Computed values

1. CoSe (cobalt monoselenide) [P4/nmm], atomically thin sheet, 4 layers thick: LDA electron work function 4.05 eV
2. HfGeTe4 [Cmc21], (110) surface, 11.5 Å film: r2SCAN E$_{vac}$ − E$_{CBM}$ 4.31 eV
3. ordered CuGa$_{0.5}$Al$_{0.5}$O$_2$ [P$\bar{3}$m1], neutral missing Ga atom, 32 atoms/cell: AM05 total spin moment per cell 3 Bohr magnetons, largest single-site spin moment (m$_{max}$) 0.277 Bohr magnetons
4. PtAg$_3$ [Pm$\bar{3}$m]: EAM (force field) ΔH$_{mix}$ from the Fm$\bar{3}$m end members Pt and Ag 239.8 meV/atom
5. WSSe [R3m], atomically thin sheet, 3 layers thick: PBE+D3(BJ) theoretical bandgap 0.49 eV; vs expt.: WSSe (R3m): optical gap 1.77 eV (film, 1 layer, 295 K, micro-photoluminescence peak)
6. SnCSi$_6$ [Pm]: MACE-MPA-0 (machine-learned potential) transverse sound velocity v$_t$ of the polycrystalline aggregate 3.566 km/s, Debye temperature derived from elastic moduli 439.7 K
7. hexagonal GaTe [P63/mmc], sheet, 2 layers: r2SCAN+D3(BJ) ionisation energy 5.12 eV; vs expt.: GaTe (C2/m): ionisation energy 4.95 eV
8. NiCoFe [P2/m]: MACE-MPA-0 (machine-learned potential) polycrystalline shear modulus in the Voigt-Reuss-Hill approximation 55.49 GPa, Young's modulus (Voigt–Reuss–Hill average) 150.4 GPa; vs expt.: NiCoFe (alloy, Fm-3m): Young's modulus 174 GPa (isotropic average from single-crystal sound velocities); NiCoFe (fcc, Fm-3m): shear modulus 62.1 GPa